Simulation summary

Ca4Hg3Bi (I4/mmm) was studied in r2SCAN, with independent particles, where its Im(ñ) of the film at 248 nm equals 1.72 and its thin-film refractive index (n) at λ = 248 nm equals 1.33. Sr2MgWO6 (I4/m) was studied in r²SCAN, where its ρ equals 6.44 g/cm3, its energy relative to the most stable decomposition products equals -48 meV per atom and its E_coh equals 6.05 eV atom⁻¹. Ca₂Si₅N₈ (Cc) was studied in HSE, where its computed minimum direct band gap equals 4.90 eV. Ba₃FeNb₂O₉ (barium iron niobium oxide) (C2/m) was studied in r2SCAN+U, where its shear modulus μ equals 71.6 GPa and its elastic modulus (E) equals 184 GPa. Within r2SCAN+rVV10, Pt2Te (P63/mmc) is found to have a volume per atom of 19.3 Å^3/atom. Within HSE, La₂GaN₃ (lanthanum gallium nitride) (C2/c) is found to have a computed E_gap of 2.62 eV. Ga₄TiO₈ (gallium titanium oxide) (C2/m) (temperature: 300, grain: 20) was studied in GGA-PBEsol, where its PBEsol phonon thermal conductivity in the c direction at 300 K from the Boltzmann transport equation equals 6.38 W/(m K). Within GGA-PBEsol, the (011) surface of Tb₂Co₃Ge₅ (terbium cobalt germanide) (Ibam) is found to have an E_vac − EF of 3.98 eV. Within r2SCAN+rVV10, for the best-conducting or the mean polarisation, Pt2SnBi3 (Pm) (remark: above a zero of ε1 at 0.90 eV that is too damped to count) is found to have a lowest plasmon energy ħω_p (highest-conductivity or averaged polarization) of 15.63 eV. Within r2SCAN+D4, alpha-As2Te3 (C2/m) is found to have a compression modulus of 24 GPa. Experiment gives it a bulk modulus of 24 GPa (powder, high-pressure X-ray diffraction). Within linear response in r2SCAN, PrAg₂In intermetallic (Fm-3m) is found to have a r2SCAN electron-phonon coupling constant λ including any spin-orbit correction of 0.49. Within r2SCAN+rVV10, Y3GaO6 (Cmc21) is found to have a wavenumber of the lowest optical phonon at the Γ point of 94 1/cm and a highest phonon frequency at Γ with the non-analytical term correction of 700 1/cm. Within r²SCAN, DyGa₃ intermetallic (Pm-3m) is found to have a compression modulus of 75 GPa. Within r²SCAN, Ba₂Ir₃O₈ (barium iridium oxide) (C2/m) is found to have an enthalpy of formation of -1.59 eV atom⁻¹. Within r2SCANh, of the electrons alone, at long wavelengths, Sr2YNbO6 (P21/c) is found to have a birefringence of 0.010 and an index of refraction of 2.009. Within HSE, Na2GeO3 (P212121) is found to have a net spin moment of 0.00 μB per atom. zinc-blende gallium antimonide was studied in HSE, where its computed minimum direct band gap equals 0.86 eV. Measurements on it find a band gap of 0.81 eV (zincblende, 4 K). Within r2SCAN+rVV10, Y2In2Se5 (P-3m1) is found to have an enthalpy of formation of -1.38 eV atom⁻¹. Within the Bethe-Salpeter equation (on r2SCAN's bands), Pb2ZrTiO6 (P4mm) is found to have a BSE binding energy of the lowest singlet exciton of 0.409 eV, a singlet–triplet exchange splitting of the lowest exciton of 36.0 meV, a f_osc (first bright exciton, optimal polarization) of 0.4 per nm³, a total oscillator strength per unit volume of the lowest-energy bright exciton of 0.24 per nm³, an energy difference ΔE between the first non-dark singlet state and the lowest singlet state of 0.000 meV and an energy of the first bright exciton relative to the lowest singlet exciton of 265 meV. Within r²SCAN, the (010) surface of KNdCdTe3 (Cmcm) (remark: 4f levels left out) is found to have an ionization potential (IP) of 3.90 eV. Within r²SCAN, the (001) surface of Ba₂P₇Cl (P2₁/m) is found to have a surface formation energy of 0.24 J m⁻². Nb₆Zn₇ intermetallic (R-3m) was studied in r²SCAN, where its intermediate-to-maximum principal plasma frequency ratio equals 0.79, its flat-surface solar absorptance equals 40 %, its visible light transmission (VLT) at 200 nm film thickness equals 0.00 %, its Q_LSP (−ε′/ε″) at 555 nm equals 0.13, its optical reflectance for 555 nm light equals 58 % and its ΔR between polarizations at 555 nm equals 8 points. Within r2SCAN, at 300 K with vibrations, NaGe₂N₃ (Cmc2₁) is found to have a r2SCAN volume at 300 K including vibrational effects of 12.31 Å^3/atom. Within r2SCAN+U, Cr2O3(PO4) (P21) is found to have a maximum local moment m_max of 2.32 μ_B, a spontaneous magnetization of 0.26 T and an energy change from FM to the most stable non-FM ordering of 1 meV per magnetic atom. The (11-22) surface of SnDySbO₆ (P312) was studied in r²SCAN, where its surface formation energy equals 1.31 J m⁻². The (11-20) surface of NaSr₃NbO₆ (sodium strontium niobium oxide) (R-3c) was studied in r2SCAN+rVV10, where its surface formation energy equals 1.14 J m⁻². Within r²SCAN, LuAuS₂ (lutetium gold sulfide) (P6₃/mmc) is found to have a net spin moment of 0.00 μB per atom. Within r²SCAN, the (010) surface of Ca2ZrO4 (C2/m) is found to have a surface formation energy of 0.75 J m⁻². BaAu₃Si (barium gold silicide) (P4/nmm) was studied in r²SCAN, where its ρ equals 11.03 g/cm3, its energy relative to the most stable decomposition products equals -42 meV per atom, its E_coh equals 4.01 eV atom⁻¹ and its DOS(EF) equals 0.50 per eV per atom. Within r²SCAN, Pt2CuBe (P4/mmm) is found to have an enthalpy of formation of -0.51 eV atom⁻¹. Within r²SCAN, the (101) surface of copper aluminum ditelluride (CuAlTe₂) (I-42d) is found to have a surface formation energy of 0.43 J m⁻². ordered Hf₀.₈Ti₀.₂C (R-3m) (spin-orbit: if heavy) was studied in the bands' velocities (r2SCAN, with PBEsol's spin-orbit correction), where its Drude plasma frequency calculated with r2SCAN equals 3.43 eV.